With r2SCAN, we obtain for the (100) surface of HfTiO4 (I-4m2) (7.8 Å film) an E$_{vac}$ − E$_{CBM}$ of 3.65 eV.
With PBE, we obtain for the (010) facet of ordered Hf$_{0.5}$Zr$_{0.5}$O$_{2}$ (P2$_{1}$/m) (7.1 Å slab) an E$_{vac}$ − E$_{CBM}$ of 2.23 eV.
With PBEsol+D3(BJ), we obtain for the (010) facet of In$_{2}$AlPAs$_{2}$ (Cm) (8.4 Å slab) an E$_{vac}$ − E$_{CBM}$ of 3.85 eV.
Calculations on a sheet of diarsenic triselenide (C2/m) (N = 2 layers) with revPBE+D3(BJ) yield an E$_{vac}$ − E$_{CBM}$ of 4.28 eV.
With r2SCAN, we obtain for the (11-20) facet of MgS$_{2}$ (R-3m) (15.9 Å slab) an E$_{vac}$ − E$_{CBM}$ of 3.93 eV.
With r2SCAN+rVV10, we obtain for a sheet of SnBiSbS$_{4}$ (R3m) (thickness 1 layer) (remark: doubtful) an E$_{vac}$ − E$_{CBM}$ of 5.21 eV.
Calculations on a sheet of alpha-PtO2 (P-3m1) (4 layers) with r2SCAN yield an E$_{vac}$ − E$_{CBM}$ of 5.56 eV.
Calculations on the (110) facet of InGa$_{2}$P$_{3}$ (Cmc2$_{1}$) (11.7 Å slab) with HSE06@PBE yield an E$_{vac}$ − E$_{CBM}$ of 3.54 eV.
With LDA, we obtain for the (010) facet of ordered CdS$_{0.75}$Se$_{0.25}$ (Cm) (4.2 Å slab) an E$_{vac}$ − E$_{CBM}$ of 4.14 eV.
Calculations on the (11-20) facet of GaAlAsSb (R3m) (4.2 Å slab) with PBE yield an E$_{vac}$ − E$_{CBM}$ of 3.74 eV.
With PW91, we obtain for the (10-10) surface of wurtzite CdTe (P63mc) (11.9 Å film) an E$_{vac}$ − E$_{CBM}$ of 4.09 eV. Experimentally, CdTe (F-43m) has an electron affinity of 4.28 eV.
With PBE+D3(BJ), we obtain for a sheet of ordered GaTe$_{0.5}$Se$_{0.5}$ (R3m) (thickness 1 layer) (remark: doubtful) an E$_{vac}$ − E$_{CBM}$ of 3.81 eV.
Calculations on the (010) facet of ditantalum pentoxide (Pmmn) (19.5 Å slab) with HSE06@PBE yield an E$_{vac}$ − E$_{CBM}$ of 3.90 eV. Experiment gives Ta2O5 (phase not stated) an electron affinity of 3.3 eV.
With PBE, we obtain for the (100) facet of Si$_{3}$GeSn$_{2}$ (Imm2) (4.1 Å slab, dangling bonds saturated with H) an E$_{vac}$ − E$_{CBM}$ of 3.28 eV.
Calculations on a sheet of monoclinic germanium monoarsenide (N = 2 layers) with rev-vdW-DF2 yield an E$_{vac}$ − E$_{CBM}$ of 4.28 eV.
With HSEsol, we obtain for the (110) facet of chalcopyrite AISe (8.6 Å slab) an E$_{vac}$ − E$_{CBM}$ of 4.41 eV.
With HSE06, we obtain for the (110) facet of aluminium antimonide (6.5 Å slab) an E$_{vac}$ − E$_{CBM}$ of 4.96 eV. When it is measured, the electron affinity is 3.65 eV (single crystal, (110) face, photoelectric threshold minus gap).
With PBEsol, we obtain for the (100) facet of NaScZn$_{4}$N$_{4}$ (P2/m) (11.5 Å slab) an E$_{vac}$ − E$_{CBM}$ of 2.89 eV.
Calculations on a sheet of boron nitride (P-6m2) (N = 4 layers) with LDA (remark: doubtful) yield an E$_{vac}$ − E$_{CBM}$ of 1.97 eV. In the lab, BN (cubic, F-43m) shows an electron affinity of -0.3 eV.
With r2SCAN, we obtain for the neutral $\mathrm{v_{Se}}$ defect in a sheet of gallium monoselenide (32-atom host supercell) (remark: doubtful) an E$_{vac}$ − E$_{CBM}$ of 3.92 eV.
With PBEsol, we obtain for the (110) facet of zinc-blende aluminum monophosphide (5.8 Å slab) an E$_{vac}$ − E$_{CBM}$ of 5.26 eV.
Calculations on the (0001) facet of Si$_{3}$As$_{3}$N (P6$_{3}$/m) (7.7 Å slab) with r2SCAN yield an E$_{vac}$ − E$_{CBM}$ of 4.19 eV.
Calculations on the (110) surface of zinc-blende CdS (F-43m) (4.2 Å film) with LDA yield an E$_{vac}$ − E$_{CBM}$ of 3.76 eV. In experiments on CdS (P63mc), the electron affinity is 4.5 eV (approximate value).
With PBE+D3(BJ), we obtain for the (001) facet of rutile-type silicon(IV) oxide (8.1 Å slab) an E$_{vac}$ − E$_{CBM}$ of 4.41 eV. As measured, SiO2 (phase not stated) has an electron affinity of 0.9 eV.